{"formula": "Cu3SbSe4", "sg": "I-42m", "xc": "BLYP", "bulk modulus [GPa]": 48}
{"formula": "CoBr2", "sg": "P-3m1", "xc": "rVV10", "bulk modulus [GPa]": 27, "experiment": "bulk modulus 24.9 GPa"}
{"formula": "B1 KF", "case": "geometry optimized with r2SCAN", "xc": "RPA", "bulk modulus [GPa]": 34, "experiment": "bulk modulus 30.5 GPa (rocksalt, 293 K)"}
{"formula": "CaSnO3", "sg": "Pnma", "xc": "revPBE", "bulk modulus [GPa]": 134, "experiment": "bulk modulus 166 GPa (powder, ultrasonic interferometry)"}
{"formula": "Zr2SnC MAX phase", "sg": "P63/mmc", "xc": "vdW-DF2", "bulk modulus [GPa]": 110}
{"formula": "NaCl-type BaO", "xc": "B3LYP", "bulk modulus [GPa]": 71, "experiment": "bulk modulus 75.4 GPa (rock salt, 298 K, adiabatic, Hill average of single-crystal constants, ultrasonic pulse)"}
{"formula": "rhombohedral Bi2Se3", "sg": "R-3m", "xc": "r2SCAN+D4", "bulk modulus [GPa]": 30, "experiment": "bulk modulus 32.9 GPa (powder, equation-of-state fit)"}
{"formula": "MgFe2O4", "sg": "Imma", "xc": "r2SCAN+rVV10", "bulk modulus [GPa]": 187, "experiment": "MgFe2O4 (spinel, Fd-3m): bulk modulus 170.5 GPa (300 K, powder XRD equation of state)"}
{"formula": "rhombohedral BiFeO3", "xc": "optB86b-vdW", "bulk modulus [GPa]": 115, "experiment": "bulk modulus 100 GPa (powder, synchrotron XRD in a diamond anvil cell at room temperature)"}
{"formula": "Bi2ZnB2O7", "sg": "Pba2", "xc": "PBE0", "bulk modulus [GPa]": 96}
{"formula": "L12 Cu3Au", "sg": "Pm-3m", "xc": "r2SCAN0", "bulk modulus [GPa]": 147, "experiment": "bulk modulus 152 GPa"}
{"formula": "perovskite KNiF3", "xc": "r2SCAN+U", "bulk modulus [GPa]": 86, "experiment": "bulk modulus 85.07 GPa (perovskite, 298 K, adiabatic, ultrasonic pulse)"}
{"formula": "C15 ZrFe2", "xc": "HSEsol", "bulk modulus [GPa]": 133, "experiment": "bulk modulus 129 GPa (polycrystal, sound velocities)"}
{"formula": "B1 LiF", "case": "geometry optimized with r2SCAN", "xc": "AFQMC, under hydrostatic pressure", "remark": "in a supercell of 8 atoms, carried to the infinite crystal by the RPA", "bulk modulus [GPa]": 70, "experiment": "bulk modulus 67.1 GPa (NaCl structure, 298 K, adiabatic)"}
{"formula": "rhombohedral Bi", "sg": "R-3m", "xc": "revPBE, Reuss's bound, as under hydrostatic pressure", "bulk modulus [GPa]": 19, "experiment": "bulk modulus 32.6 GPa"}
{"formula": "alpha-PbAlO(BO3)", "xc": "PBE0", "bulk modulus [GPa]": 83}
{"formula": "C16 Zr2Ni", "xc": "r2SCAN", "bulk modulus [GPa]": 123, "experiment": "bulk modulus 119 GPa (CuAl2 type (C16), extrapolated to 0 K)"}
{"formula": "L12 LiAl3", "xc": "vdW-DF-cx", "bulk modulus [GPa]": 65}
{"formula": "Be4B", "sg": "P4/nmm", "xc": "PBEsol, Reuss's bound at 300 K, on the crystal relaxed again in that", "bulk modulus [GPa]": 132, "experiment": "bulk modulus 123 GPa (298 K, adiabatic)"}
{"formula": "α-SnSe", "sg": "Pnma", "xc": "revPBE+D3", "bulk modulus [GPa]": 38, "experiment": "bulk modulus 31.1 GPa (alpha-SnSe, GeS type, orthorhombic Pnma, synchrotron powder XRD in DAC)"}
{"formula": "Zn4Si2O7(OH)2·H2O", "sg": "Imm2", "xc": "MS2", "bulk modulus [GPa]": 85, "experiment": "bulk modulus 74.2 GPa (hemimorphite, single crystal, 298 K, adiabatic, Hashin-Shtrikman average from single-crystal moduli, Brillouin spectroscopy)"}
{"formula": "chalcopyrite CuGaS2", "xc": "r2SCAN0", "bulk modulus [GPa]": 85, "experiment": "bulk modulus 96 GPa"}
{"formula": "CoPdO2 delafossite", "xc": "PBE+D3, Reuss's bound, as under hydrostatic pressure", "bulk modulus [GPa]": 209, "experiment": "bulk modulus 224 GPa (3-layer polytype, powder, high-pressure XRD to 10 GPa)"}
{"formula": "cubic AlSb", "xc": "BEEF-vdW", "bulk modulus [GPa]": 48, "experiment": "bulk modulus 58.2 GPa (zincblende)"}
{"formula": "Ti2GeC MAX phase", "sg": "P63/mmc", "xc": "AM05", "bulk modulus [GPa]": 169, "experiment": "bulk modulus 211 GPa (MAX phase)"}
{"formula": "orthorhombic CsPbBr3", "sg": "Pnma", "xc": "optB86b-vdW, Reuss's bound, as under hydrostatic pressure", "remark": "it relaxed far from the starting structure", "bulk modulus [GPa]": 16, "experiment": "bulk modulus 17.5 GPa (orthorhombic perovskite, 300 K, high-pressure synchrotron powder XRD)"}
{"formula": "xenotime-type LuPO4", "xc": "rVV10", "bulk modulus [GPa]": 153, "experiment": "bulk modulus 169.3 GPa (Hill average of elastic constants measured by Brillouin scattering)"}
{"formula": "monazite CePO4", "xc": "r2SCAN+U", "bulk modulus [GPa]": 119, "experiment": "bulk modulus 121 GPa (polycrystal)"}
{"formula": "B2 TlBr", "xc": "r2SCAN", "bulk modulus [GPa]": 25, "experiment": "bulk modulus 22.46 GPa"}
{"formula": "Be2C", "sg": "Fm-3m", "xc": "r2SCAN+D3", "bulk modulus [GPa]": 212}
{"formula": "AuIn2", "sg": "Fm-3m", "xc": "HSE06+D3", "bulk modulus [GPa]": 84}
{"formula": "bromellite (BeO)", "xc": "optB88-vdW", "bulk modulus [GPa]": 215, "experiment": "bulk modulus 224 GPa (wurtzite)"}